1. Sc5Al (space group Cmmm, no. 65): DFT (r2SCAN) formation energy -0.1 eV per atom
2. CaV4O9 (space group P4/n): hybrid DFT (HSE06) formation energy -2.8 eV per atom
3. vasilite (Pd16S7): DFT (r2SCAN) formation energy -0.3 eV per atom; vs lab value: formation enthalpy -579 kJ/mol (give or take 0.016, at 298 K, by high-temperature mixing calorimetry)
4. RbLiS (space group P4/nmm, no. 129): r²SCAN+rVV10 formation energy -1.4 eV per atom
5. CuCrO2 (space group P63/mmc, no. 194): DFT (r2SCAN) formation energy -1.8 eV per atom; vs lab value: CuCrO2 (delafossite 3R, R-3m): formation enthalpy -670.8 kJ/mol (powder, 298 K, third-law analysis of literature emf data with measured heat capacity)
6. TiFe (space group Pm-3m): DFT (r2SCAN) formation energy -0.2 eV per atom; vs lab value: formation enthalpy -45 kJ/mol (298 K, solution calorimetry in liquid Al)
7. MgPd4Au4 (space group I4/mmm, no. 139), non-spin-polarized: DFT (r2SCAN) formation energy -0.3 eV per atom
8. RbLiBr2 (space group Cmcm, no. 63): r²SCAN+rVV10 formation energy -1.9 eV per atom